Calculations on Ni19Ge12 [#5] with r2SCAN, Reuss's bound at 300 K yield a Reuss bulk modulus at 300 K by r2SCAN of 162.6 GPa.
Calculations on antiperovskite manganese nickel nitride [#221] with DFT-r2SCAN yield a density of 6.75 g/cm³, an energy above competing phases of 53 meV/atom, a cohesive energy of 4.19 eV/atom and a states at Fermi level of 0.56 per eV per atom.
Calculations on GaCu2Ba [#166] with linear response in r2SCAN yield an electron-phonon coupling λ in r2SCAN of 0.53.
Calculations on NiCu2SiO5 [#12] with r2SCAN+U yield an energy of formation of -1.65 eV/atom.
With DFT-r2SCAN, we obtain for Zn9Ni2Sc3(012) surface [#71] (spin polarization neglected) a surface energy of 1.26 J/m2.
With DFT-r2SCAN, we obtain for SmNi2As2 [P4/nmm] a density of 8.56 g/cm³, an energy above competing phases of 4 meV/atom and a states at Fermi level of 0.33 per eV per atom.
Calculations on Al4GaSb5 [#44] with DFT-r2SCAN yield an electronic permittivity by r2SCAN of 11.01.
With r2SCAN+U, we obtain for magnesium manganite [#141] a bulk modulus of 145 GPa. Experiment gives MgMn2O4 (tetragonal spinel, I41/amd) a bulk modulus of 156 GPa (high-pressure synchrotron powder XRD).
With DFT-r2SCAN, we obtain for ScLaSi [#139] a largest atomic moment of 0.25 μB, a magnetisation of 0.15 T, a size of the spin polarisation at Fermi level of 61 % and a lead of parallel spins over the best other order of 7 meV per magnetic atom.
With DFT-r2SCAN, we obtain for InAu2Y2(100) surface [#127] a work function of 4.13 eV.
With DFT-r2SCAN, we obtain for Cu6Ba2P5 [#139] a phonon-limited resistivity at 300 K along the best direction in r2SCAN, with any correction for spin-orbit coupling of 20.24 μΩ cm.
Calculations on Al2SbP [#122] with perturbation theory (r2SCAN) yield an electronic permittivity, as AMSET was given it of 9.1.
Calculations on Rh2Mg3La4 [#10] with DFT-r2SCAN yield a density of 5.51 g/cm³, an energy above competing phases of 17 meV/atom, a cohesive energy of 3.97 eV/atom and a states at Fermi level of 0.63 per eV per atom.
Calculations on In2Mg3Se6 [#146] with r2SCAN+rVV10 yield a calculated least direct gap of 1.50 eV.
Calculations on AlRb6Sb3 [#11] with PBEsol, with the gap widened to HSE06's yield an electronic permittivity with the gap widened to HSE06's of 6.4 and a static permittivity with the gap widened to HSE06's of 12.7.
With DFT-r2SCAN, we obtain for ZnHf2N(150) surface [#63] a work function of 3.56 eV.